First-principles data

crystal  symmetry  system  experiment  theory  result
GaAlZn2Ag2S6  P1, No. 1  -  -  DFT (PBEsol)  B0 74 GPa
MoCu  Pmma  -  -  TM  density of electronic states g(E) within roughly 0.2 eV on either side of the Fermi level 0.711 states/eV per atom; mean Fermi velocity ⟨vF⟩ 4.104 10⁵ m/s
Pt6TiGe6  P6/mmm, No. 191  -  -  PET-OMat-S (machine-learned potential)  volume 17 Å^3/atom
YLa2O4Cl  P4/mmm  -  -  SOGGA  calculated minimum direct band gap 3.215 eV
FeP4  C2221  -  FeP4 (monoclinic, P21/c): band gap = 0.32 eV (300 K, thermal gap, twice the resistivity activation energy, resistivity vs temperature)  HSE06 hybrid DFT  calculated Eg 1.9 eV
Pd6Pt2Fe  C2/m, No. 12  -  -  vdW-DF2  density of electronic states g(E) within roughly 0.2 eV on either side of the Fermi level 1.084 states/eV per atom; spin polarization around the Fermi energy -11.82 %; largest single-site spin moment (m_max) 3.150 μB
RuNiCu  Imm2  at 5 GPa  -  DFT-LDA  volume 11 Å^3/atom
FeCo2Zn  Fm-3m  -  -  SevenNet-0 (machine-learned potential)  formation energy per atom -0.1 eV per atom
InAu3Mg4  R-3m, No. 166  -  -  WC  density of electronic states g(E) within roughly 0.2 eV on either side of the Fermi level 0.280 states/eV per atom
Sn3Hf2S10  P-3m1, No. 164  -  -  rev-vdW-DF2  average electron effective mass 0.50 mₑ
ZrRu5Si4  P4/mmm  +2.25% shear strain between [001] and [100]  -  DFT-LDA  density of electronic states g(E) within roughly 0.2 eV on either side of the Fermi level 0.445 states/eV per atom
Gd2SbO2  I4/mmm, No. 139  -  -  PBEsol+SOC  calculated Eg 0.0 eV
Zr5CdPb3  P63/mcm  -1% biaxial strain in the (0001) plane  -  DFT (PBEsol)  volume 22 Å^3/atom
2H-niobium(IV) sulfide  -  -  NbS2 (phase not stated): formation enthalpy = -356 kJ/mol, or -1.23 eV/atom (298.15 K)  r²SCAN+D3(BJ)  formation energy per atom -1.3 eV per atom
D019 SnMn3  -  under 2 GPa pressure  SnMn3 (P63/mmc) at ambient pressure: volume = 15.77 Å³/atom (diffraction)  SevenNet-l3i5 (machine-learned potential)  volume 14 Å^3/atom
Mo3Ti4  Cm, No. 8  under 15 GPa pressure  -  HSE06 hybrid DFT  calculated Eg 0.0 eV